Computed values

formula, symmetry, functional, result, experimental value
LaNbS4, I-4m2, PBEsol, crystallographic density Dx 3.633 g/cm^3; mean nearest-neighbour distance 2.470 Å; a-axis lattice constant 5.034 Å; lattice parameter c 12.99 Å; avg. NN distance at the La site (6 neighbors) 2.786 Å, -
Cd4Te3Se, "P-43m, No. 215", r²SCAN, crystallographic density Dx 5.631 g/cm^3; mean nearest-neighbour distance 2.746 Å; a-axis lattice constant 6.453 Å; avg. NN distance at the Cd site (4 neighbors) 2.796 Å, -
In5Sb2As3, "C2, No. 5", r²SCAN, crystallographic density Dx 5.575 g/cm^3; mean nearest-neighbour distance 2.687 Å; a-axis lattice constant 14.03 Å; length of lattice vector b 6.292 Å; lattice parameter c 9.924 Å; β angle of the conventional unit cell 134.9 degrees, -
TaVS5, Pm, PBEsol, crystallographic density Dx 4.654 g/cm^3; mean nearest-neighbour distance 2.282 Å; a-axis lattice constant 4.600 Å; length of lattice vector b 4.143 Å; lattice parameter c 7.345 Å; β angle of the conventional unit cell 91.54 degrees, -
lead sulfide, "P63mc, No. 186", PBE, crystallographic density Dx 6.042 g/cm^3; mean nearest-neighbour distance 2.897 Å; a-axis lattice constant 5.018 Å; lattice parameter c 6.031 Å; avg. NN distance at the Pb site (4 neighbors) 2.924 Å, "PbS (galena, Fm-3m): density 7.57 g/cm³ (X-ray cell)"
W3Nb, "Pm-3m, No. 221", PBE, crystallographic density Dx 15.78 g/cm^3; mean nearest-neighbour distance 2.884 Å; a-axis lattice constant 4.078 Å; avg. NN distance at the Nb site (12 neighbors) 2.884 Å, -
L21 MnNi2Si, -, PBEsol, crystallographic density Dx 7.501 g/cm^3; mean nearest-neighbour distance 2.433 Å; a-axis lattice constant 5.620 Å; avg. NN distance at the Ni site (8 neighbors) 2.433 Å, -
Sr2ZrTiO6, "P4/mmm, No. 123", PBE, crystallographic density Dx 5.063 g/cm^3; mean nearest-neighbour distance 2.157 Å; a-axis lattice constant 4.079 Å; lattice parameter c 8.089 Å; avg. NN distance at the Zr site (6 neighbors) 2.065 Å, -
CsNaMnF6, "F-43m, No. 216", PBEsol, crystallographic density Dx 3.546 g/cm^3; mean nearest-neighbour distance 2.082 Å; a-axis lattice constant 8.474 Å; avg. NN distance at the Na site (12 neighbors) 3.011 Å, -
layered hexagonal AlN, P63/mmc, PBE, crystallographic density Dx 3.420 g/cm^3; mean nearest-neighbour distance 1.915 Å; a-axis lattice constant 3.317 Å; lattice parameter c 4.178 Å; minimum pair distance r_min around Al sites 1.915 Å, AlN (P63mc): density 3.257 g/cm³
Co6Ge2Si, "P-6, No. 174", PBEsol, crystallographic density Dx 8.784 g/cm^3; mean nearest-neighbour distance 2.351 Å; a-axis lattice constant 6.591 Å; lattice parameter c 2.647 Å; average distance from the Co site to its first coordination shell 2.508 Å, -
β-quartz germanium dioxide, -, PBE, crystallographic density Dx 3.390 g/cm^3; mean nearest-neighbour distance 1.766 Å; a-axis lattice constant 5.449 Å; lattice parameter c 5.979 Å; minimum pair distance r_min around Ge sites 1.766 Å, "GeO2 (tetragonal, P42/mnm): density 6.239 g/cm³ (298 K)"
hafnium oxide, "P-3m1, No. 164", PBE+D3(BJ), crystallographic density Dx 8.364 g/cm^3; mean nearest-neighbour distance 2.098 Å; a-axis lattice constant 3.227 Å; lattice parameter c 4.633 Å; avg. NN distance at the O site (3 neighbors) 2.098 Å, HfO2 (phase not stated): density 10.108 g/cm³ (X-ray diffraction)
Ti3C2, "R3m, No. 160", PBE, crystallographic density Dx 4.566 g/cm^3; mean nearest-neighbour distance 2.097 Å; a-axis lattice constant 3.094 Å; lattice parameter c 22.06 Å; average distance from the Ti site to its first coordination shell 2.141 Å, -
cubic perovskite calcium titanate, -, r²SCAN, crystallographic density Dx 3.930 g/cm^3; mean nearest-neighbour distance 2.089 Å; a-axis lattice constant 3.858 Å; avg. NN distance at the Ca site (12 neighbors) 2.728 Å, "a = 3.897 Å (cubic perovskite); CaTiO3 (orthorhombic phase II, Pnma): density 4.1 g/cm³ (298 K)"
ZrGe3O8, "P-4m2, No. 115", PBE, crystallographic density Dx 5.124 g/cm^3; mean nearest-neighbour distance 1.913 Å; a-axis lattice constant 3.804 Å; lattice parameter c 9.790 Å; avg. NN distance at the Ge site (6 neighbors) 1.928 Å, -
Au2SbBi, "P4/mmm, No. 123", LDA, crystallographic density Dx 13.42 g/cm^3; mean nearest-neighbour distance 2.797 Å; a-axis lattice constant 5.436 Å; lattice parameter c 3.034 Å; avg. NN distance at the Au site (4 neighbors) 2.876 Å, -
nickel(II) hexafluoroantimonate, "P-1, No. 2", r2SCAN+rVV10, crystallographic density Dx 4.743 g/cm^3; mean nearest-neighbour distance 1.904 Å; a-axis lattice constant 4.876 Å; length of lattice vector b 5.315 Å; lattice parameter c 8.422 Å; avg. NN distance at the Ni site (6 neighbors) 1.998 Å, -
SnZn4O5, "R3m, No. 160", PBEsol, crystallographic density Dx 5.949 g/cm^3; mean nearest-neighbour distance 2.001 Å; a-axis lattice constant 3.246 Å; lattice parameter c 42.23 Å; avg. NN distance at the Sn site (4 neighbors) 2.300 Å, -
NbCoNiAl, P4mm, PBE, crystallographic density Dx 7.581 g/cm^3; mean nearest-neighbour distance 2.515 Å; a-axis lattice constant 2.785 Å; lattice parameter c 6.706 Å; avg. NN distance at the Nb site (14 neighbors) 2.823 Å, -
CSi2, "Imm2, No. 44", PBEsol, crystallographic density Dx 2.941 g/cm^3; mean nearest-neighbour distance 1.976 Å; a-axis lattice constant 3.188 Å; length of lattice vector b 10.09 Å; lattice parameter c 4.788 Å; avg. NN distance at the C site (4 neighbors) 1.921 Å, -
BaCa2Bi2, "P-3m1, No. 164", LDA, crystallographic density Dx 5.541 g/cm^3; mean nearest-neighbour distance 3.228 Å; a-axis lattice constant 5.167 Å; lattice parameter c 8.237 Å; avg. NN distance at the Ca site (4 neighbors) 3.156 Å, -
InAlO2, "R-3m, No. 166", PBEsol, crystallographic density Dx 6.235 g/cm^3; mean nearest-neighbour distance 2.145 Å; a-axis lattice constant 2.900 Å; lattice parameter c 19.07 Å; avg. NN distance at the In site (12 neighbors) 2.833 Å, -
La2Al2I, "P63/mmc, No. 194", PBE, crystallographic density Dx 5.135 g/cm^3; mean nearest-neighbour distance 3.000 Å; a-axis lattice constant 4.398 Å; lattice parameter c 17.71 Å; avg. NN distance at the Al site (3 neighbors) 2.548 Å, "a = 4.372, c = 17.605 Å"